Simulation summary

We ran PET-OMat-S (machine-learned potential) on Ni3Sn4 (C2/m) and found that its formation energy from the elements is -0.23 eV per atom. Experimentally, it has a formation enthalpy of -168 kJ/mol.
We ran WC on Cs4PdNiBi4 (C2/m) and found that its formation energy from the elements is -0.37 eV per atom.